DFT results

Task: estimate the r2SCAN+rVV10 result for Co2Hg9K (P6/mmm, #191).
Answer: magnetization M 0.3 μB/atom

Task: estimate the hybrid DFT (HSE06) result for a 2D sheet of AlSbSeTe2 (remark: doubtful).
Answer: electron affinity (EA) 3.8 eV

Q: What does DFT-PBE give for lead zirconate (PbZrO3) (Amm2, #38) (+1% biaxial strain in the (001) plane)?
A: The directional harmonic mean hole mass ⟨1/mh*⟩⁻¹ is 0.635 m_e, the E(ε) − E(0) is 2.096 meV per atom and the mean in-plane normal stress in the tension-positive convention is 2.430 GPa.

Q: What does DFT-PBEsol give for C2SiW (Pmn21, #31) (+1.5% biaxial strain in the (010) plane)?
A: The atomic volume is 12 Å³ per atom.

Q: What does DFT-PBE give for TmSc (P-6m2)?
A: The ΔHf is 0.1 eV atom⁻¹.

Task: estimate the PET-MAD-S 1.6 (machine-learned potential) result for ordered Si0.5Ge0.25Sn0.25 (P-6m2, #187) (-1.2% biaxial strain in the (0001) plane).
Answer: E(ε) − E(0) 3.227 meV per atom and mean in-plane normal stress in the tension-positive convention -1.802 GPa

Task: estimate the r2SCAN+D3(BJ) result for Al2InN6Sc3 (Cm, #8) (+1.5% biaxial strain in the (001) plane) (remark: doubtful).
Answer: directional harmonic mean hole mass ⟨1/mh*⟩⁻¹ 0.680 m_e

Task: estimate the DFT-PBEsol result for Hf3NbO8 (P2/m, #10).
Answer: atomic volume 12 Å³ per atom

Q: What does DFT (LDA) give for ordered Mg0.5Zn0.5O (P3m1, #156) (-1.5% biaxial strain in the (0001) plane)?
A: The atomic volume is 11 Å³ per atom.

Task: estimate the DFT-PBEsol result for ordered Ti0.5Hf0.5O2 (Cmmm, #65) (on the lattice of SnHfO4).
Answer: mean distance to the closest neighbouring atom 2.042 angstrom and average nearest-neighbor distance at the 6-coordinate Ti site 2.035 angstrom

Task: estimate the rSCAN result for HfZrGe2O8 (I-4).
Answer: theoretical Eg 4.4 eV

Task: estimate the DFT-PBEsol result for CoMnNiSi (F-43m, #216).
Answer: magnetization M 1.2 μB/atom

Experimentally, unstrained Ti (P63/mmc) has a volume of 17.64 Å³/atom (diffraction).
Task: estimate the DFT (LDA) result for hexagonal close-packed titanium (+2.25% uniaxial strain along [0001]).
Answer: atomic volume 16 Å³ per atom

Task: estimate the DFT-PBEsol result for AlMo3Nb3Pt (Pmm2, #25) (-1.5% biaxial strain in the (100) plane).
Answer: longest Nb bond length in the first coordination shell 3.094 angstrom and strain component in the direction normal to (100) 0.933 %

Q: What does PET-OMat-S (machine-learned potential) give for SnGeO4 (Cmmm)?
A: The VRH shear modulus G is 89.81 GPa and the VRH Young's modulus is 232.0 GPa.

Task: estimate the DFT-PBEsol result for GePt2 (P63/mmc, #194) (at 4.5 GPa).
Answer: density of states N(E) averaged over approximately EF ± 0.2 eV 0.580 states/eV per atom

Q: What does PET-OMAD-S (machine-learned potential) give for ordered Al0.5Ga0.5Sb (P-4m2, #115)?
A: The atomic volume is 29 Å³ per atom.

Q: What does SevenNet-0 (machine-learned potential) give for Ba2NbO6Sc (P4/mmm, #123)?
A: The ΔHf is -3.1 eV atom⁻¹.

Task: estimate the DFT-PBE result for LaO6Sc2Y (P-6m2, #187) (+3% uniaxial strain along [1-100]).
Answer: unit-cell edge length a 3.750 angstrom, lattice parameter c 24.56 angstrom, crystallographic density Dx 4.688 g cm⁻³, mean distance to the closest neighbouring atom 2.126 angstrom, minimum first-shell distance around Y 2.324 angstrom and longest Y bond length in the first coordination shell 2.379 angstrom

Task: estimate the DFT-PBE result for Au2CdLiPt4 (Pmmm, #47) (+2.4% biaxial strain in the (001) plane) (remark: doubtful).
Answer: E(ε) − E(0) 9.389 meV per atom

Task: estimate the DFT-PBE result for CsH3Mo (Pm-3m, #221).
Answer: highest spin magnetic moment among all atomic sites 2.672 μ_B

Q: What does DFT (r2SCAN) give for Pd3Al7 (Im-3m)?
A: The atomic volume is 17 Å³ per atom.

Task: estimate the DFT-PBEsol result for Ag4Li2O3 (P-3m1, #164) (at 2 GPa).
Answer: theoretical Eg 0.0 eV

Task: estimate the DFT-PBEsol result for La2TiGaO6 (P4/mmm).
Answer: atomic volume 12 Å³ per atom

Q: What does B3PW91 give for rocksalt barium telluride (Fm-3m, #225) (-4.5% uniaxial strain along [111])?
A: The theoretical smallest valence-to-conduction band gap at the same k-point is 2.869 eV.

In the lab, AgCuO2 (R-3m) shows a volume of 12.39 Å³/atom (diffraction).
Task: estimate the DFT-PBE result for AgCuO2 (C2/m).
Answer: atomic volume 13 Å³ per atom

Task: estimate the MACE-MPA-0 (machine-learned potential) result for BiNbSe6Sr2 (P4/mmm, #123) (remark: without LO-TO splitting).
Answer: highest Γ-point phonon frequency 214 1/cm

Task: estimate the DFT (r2SCAN) result for Al7Ge2Si7 (P3m1, #156).
Answer: crystallographic density Dx 2.468 g cm⁻³, mean distance to the closest neighbouring atom 2.416 angstrom, unit-cell edge length a 3.770 angstrom, lattice parameter c 29.01 angstrom and average nearest-neighbor distance at the 4-coordinate Al site 2.596 angstrom

Q: What does DFT-PBEsol give for Co3Ge2SiTi3 (P-6, #174)?
A: The ΔHf is -0.7 eV atom⁻¹.

Q: What does DFT-PBE give for O9Sr3Ti2Zr (P4/mmm, #123) (at 8 GPa)?
A: The unit-cell edge length a is 3.975 angstrom, the lattice parameter c is 11.83 angstrom, the crystallographic density Dx is 5.273 g cm⁻³, the mean distance to the closest neighbouring atom is 2.113 angstrom, the minimum first-shell distance around Ti is 1.904 angstrom and the longest Ti bond length in the first coordination shell is 1.988 angstrom.

Task: estimate the DFT (LDA) result for a 2D sheet of tin monoxide (SnO).
Answer: ionization potential 5.7 eV

When ClFSr (P4/nmm) is measured, the volume is 19.74 Å³/atom (diffraction).
Task: estimate the DFT (LDA) result for ClFSr (P4/nmm, #129).
Answer: atomic volume 18 Å³ per atom